Calculated properties

* delta′-NbN, +1.6% strain applied along the [0001] axis: HSE06 hybrid DFT volume per atom 10.6 A^3/atom; vs observed: unstrained NbN (P63/mmc): volume = 10.55 Å³/atom (diffraction)
* W-Mo compound WMo$_2$ (No. 2), +3% biaxial strain parallel to (010): r2SCAN+SOC volume per atom 16.3 A^3/atom
* Ta-W-Ru compound Ta$_3$W$_2$Ru (No. 156): PET-MAD-S 1.6 (machine-learned potential) volume per atom 16.4 A^3/atom
* NbS$_2$IBr (No. 2): r2SCAN+D3(BJ) volume per atom 26.6 A^3/atom
* RuSn2 (I4/mcm), -0.8% biaxial strain in the (100) plane: PET-OMat-S (machine-learned potential) volume per atom 19.9 A^3/atom; vs observed: unstrained RuSn2 (I4/mcm): volume = 19.37 Å³/atom (diffraction)
* Zn2PbO4 (Fd-3m): PBEsol+U+SOC volume per atom 12.2 A^3/atom
* GeSi$_5$ (No. 119): GFN1-xTB (tight binding) volume per atom 22.3 A^3/atom
* Ir$_3$Si$_2$ (iridium silicide) (No. 164): DFT (PBEsol) volume per atom 14.0 A^3/atom
* Mo$_2$CuC (molybdenum copper carbide) (No. 194): DFT (PBEsol) volume per atom 12.6 A^3/atom
* WMoS$_3$Se (No. 156): r2SCAN+rVV10 volume per atom 18.7 A^3/atom
* MgV$_2$Te$_4$ (magnesium vanadium telluride) (No. 12): vdW-DF2 volume per atom 28.4 A^3/atom
* ordered MoSi$_{0.5}$Ge$_{0.5}$ (No. 38): r2SCAN meta-GGA volume per atom 14.7 A^3/atom
* HfTa$_2$N (hafnium tantalum nitride) (No. 129), at 2 GPa: HSE06 hybrid DFT volume per atom 15.0 A^3/atom
* Sr$_2$ZnTe$_2$F$_2$ (No. 115), +1.2% biaxial strain parallel to (100): TM volume per atom 23.9 A^3/atom
* Al$_3$NAs$_2$ (No. 44): DFT (PBEsol) volume per atom 17.7 A^3/atom
* Mo4V2C3 (P31m): r2SCAN meta-GGA volume per atom 11.9 A^3/atom
* In$_3$SbSe$_2$ (No. 139), +2.4% strain applied along the [110] axis: DFT (PBEsol) volume per atom 25.8 A^3/atom
* Pb$_4$SSe$_2$Te (No. 160), -1.5% biaxial strain parallel to (11-20): r2SCAN meta-GGA volume per atom 29.4 A^3/atom
* Sc3NbN4 (Cmmm): DFT (PBEsol) volume per atom 10.8 A^3/atom
* Al$_3$P$_2$As (No. 156): DFT (PBEsol) volume per atom 21.2 A^3/atom
* Hf-Zr-Cu compound Hf$_2$ZrCu (No. 123): r2SCAN meta-GGA volume per atom 19.7 A^3/atom
* Ba$_2$ZrSnO$_6$ (barium zirconium tin oxide) (No. 225): SCAN+rVV10 volume per atom 14.3 A^3/atom
* MgV$_2$O$_6$ (magnesium vanadium oxide) (No. 38): r2SCAN+D3(BJ) volume per atom 14.6 A^3/atom; vs observed: MgV2O6 (C2/m): volume = 11.28 Å³/atom (diffraction)
* Zr-Fe-Al compound Zr$_2$Fe$_2$Al (No. 71), +1.5% strain applied along the [100] axis: r2SCAN meta-GGA volume per atom 16.2 A^3/atom